Computed values

ZrO2 [P42/nmc] | r²SCAN | V/N 11 A^3/atom; vs expt.: volume 11.16 Å³/atom (diffraction)